C2 Si1 W1 (No. 160) was studied in WC, where its average DOS within approximately ±0.2 eV of the Fermi level equals 0.393 states/eV per atom and its mean carrier speed at the Fermi energy equals 3.424 10⁵ m/s.
Within DFT-PBE, N2 V1 Zr1 (No. 164) is found to have an average DOS within approximately ±0.2 eV of the Fermi level of 0.610 states/eV per atom, a mean carrier speed at the Fermi energy of 2.923 10⁵ m/s, a spin polarization around the Fermi energy of 13.09 % and a largest single-site spin moment (m<sub>max</sub>) of 0.643 Bohr magnetons.
Within DFT (r2SCAN), TiTaRu2 (Fm-3m) (remark: doubtful) is found to have an average DOS within approximately ±0.2 eV of the Fermi level of 0.751 states/eV per atom.
Within PBE+D3, Au2 Ge2 Li1 Na1 (No. 44) (+1.6% biaxial strain parallel to (100)) is found to have an average DOS within approximately ±0.2 eV of the Fermi level of 0.265 states/eV per atom.
Nb1 O3 Sr1 (No. 74) (in the unit cell of SrZrO<sub>3</sub>) was studied in DFT-PBEsol, where its average DOS within approximately ±0.2 eV of the Fermi level equals 0.280 states/eV per atom.
Within vdW-DF-C09, fluorite-type nickel disilicide is found to have an average DOS within approximately ±0.2 eV of the Fermi level of 0.291 states/eV per atom and a mean carrier speed at the Fermi energy of 6.923 10⁵ m/s.
Within r2SCAN+D3(BJ), Ge1 Mg1 Sb2 (No. 166) is found to have an average DOS within approximately ±0.2 eV of the Fermi level of 0.523 states/eV per atom and a mean carrier speed at the Fermi energy of 7.728 10⁵ m/s.
Within DFT (r2SCAN), Al2 Si2 Sr1 (No. 164) (under 3 GPa) is found to have an average DOS within approximately ±0.2 eV of the Fermi level of 0.095 states/eV per atom and a temperature of fusion (T<sub>fus</sub>) of 1316 K. In experiments on Al2 Si2 Sr1 (P-3m1) at ambient pressure, the melting point is 1293 K (thermal analysis).
Within PW91, MgIn (P4/mmm) (+2% biaxial strain in the (110) plane, other dimensions held) is found to have an average DOS within approximately ±0.2 eV of the Fermi level of 0.435 states/eV per atom and a mean carrier speed at the Fermi energy of 12.31 10⁵ m/s.
Hf4 N3 (No. 139) was studied in PW91, where its average DOS within approximately ±0.2 eV of the Fermi level equals 0.425 states/eV per atom.
chromium niobate (No. 119) was studied in DFT-PBEsol (remark: doubtful), where its average DOS within approximately ±0.2 eV of the Fermi level equals 0.108 states/eV per atom and its spin polarization around the Fermi energy equals 62.64 %.
Within DFT (r2SCAN), Ag3 H4 Li1 Pd2 (No. 38) (uniaxial strain ε = +1% along [100]) is found to have an average DOS within approximately ±0.2 eV of the Fermi level of 0.110 states/eV per atom.
O6 Ti1 Y3 (No. 189) was studied in DFT (r2SCAN), where its average DOS within approximately ±0.2 eV of the Fermi level equals 0.401 states/eV per atom, its spin polarization around the Fermi energy equals 82.02 % and its largest single-site spin moment (m<sub>max</sub>) equals 0.665 Bohr magnetons.
Within DFT-PBE, Au2Br3 (R-3c) is found to have an average DOS within approximately ±0.2 eV of the Fermi level of 0.943 states/eV per atom.
C1 In2 N1 Ti4 (No. 164) was studied in DFT-PBE, where its average DOS within approximately ±0.2 eV of the Fermi level equals 0.400 states/eV per atom.
Within DFT-PBE, SnGe7 (Cm) (+2% biaxial strain in the (001) plane) is found to have an average DOS within approximately ±0.2 eV of the Fermi level of 0.061 states/eV per atom, a strain energy per atom of 6.770 meV/atom and an avg. in-plane stress (+ = tension) of 2.033 GPa.
Bi1 Fe1 Te2 Zr2 (No. 115) (+3% biaxial strain parallel to (001)) was studied in DFT (r2SCAN), where its average DOS within approximately ±0.2 eV of the Fermi level equals 0.452 states/eV per atom, its spin polarization around the Fermi energy equals -28.16 % and its largest single-site spin moment (m<sub>max</sub>) equals 2.863 Bohr magnetons.
Within AM05, Mo4 Ta1 Ti1 (No. 38) (uniaxial strain ε = +1.6% along [001]) is found to have an average DOS within approximately ±0.2 eV of the Fermi level of 0.655 states/eV per atom.
Au1 Lu1 S1 Se1 (No. 160) was studied in DFT-PBE, where its average DOS within approximately ±0.2 eV of the Fermi level equals 0.029 states/eV per atom.
Within DFT (r2SCAN), Cu1 Zr1 (No. 221) (uniaxial strain ε = +1.6% along [110]) is found to have an average DOS within approximately ±0.2 eV of the Fermi level of 1.339 states/eV per atom, a mean carrier speed at the Fermi energy of 3.034 10⁵ m/s and a largest single-site spin moment (m<sub>max</sub>) of 0.000 Bohr magnetons.
Within DFT (LDA), Zn3Ge2 (P4/mbm) (at 12 GPa) is found to have an average DOS within approximately ±0.2 eV of the Fermi level of 0.333 states/eV per atom.
LaZnTl (P63/mmc) was studied in DFT-PBEsol, where its average DOS within approximately ±0.2 eV of the Fermi level equals 0.643 states/eV per atom.
Ti2V2GeSi (P4mm) was studied in DFT-PBE, where its average DOS within approximately ±0.2 eV of the Fermi level equals 0.585 states/eV per atom.
LiCdPtSn (F-43m) was studied in PBEsol+SOC, where its average DOS within approximately ±0.2 eV of the Fermi level equals 0.257 states/eV per atom and its mean carrier speed at the Fermi energy equals 9.589 10⁵ m/s.